DFT results

[PBE0] anatase hafnium dioxide in I41/amd, under uniaxial strain of +2% in the [001] direction: calculated Eg^dir = 7.212 eV [measured: unstrained HfO2 (monoclinic, P21/c): smallest direct gap = 5.61 eV (powder, 300 K, diffuse reflectance)]
[DFT-r2SCAN] ordered HgS0.4Se0.2Te0.4 in R3m: V/N = 30 Å3/atom
[DFT-r2SCAN] ordered GaAs0.5Sb0.5 in P-4m2: V/N = 26 Å3/atom
[PET-OMat-S (machine-learned potential)] VRb2I3F in Immm: K0 = 19 GPa
[DFT-PBEsol] AlAu2Sc in Fm-3m: electronic mean free path at room temperature = 3.017 nm
[r2SCAN+SOC] GaCu2TiLa in I-4m2: density of electronic states g(E) within roughly 0.2 eV on either side of the Fermi level = 0.833 states/eV per atom
[DFT-PBEsol] Al2B3P5 in Imm2 (remark: without LO-TO splitting): maximum zone-center phonon frequency (no LO-TO splitting) = 732 cm⁻¹
[r2SCAN+rVV10] TiHgCu2S4 in I-42m: calculated Eg^dir = 0.613 eV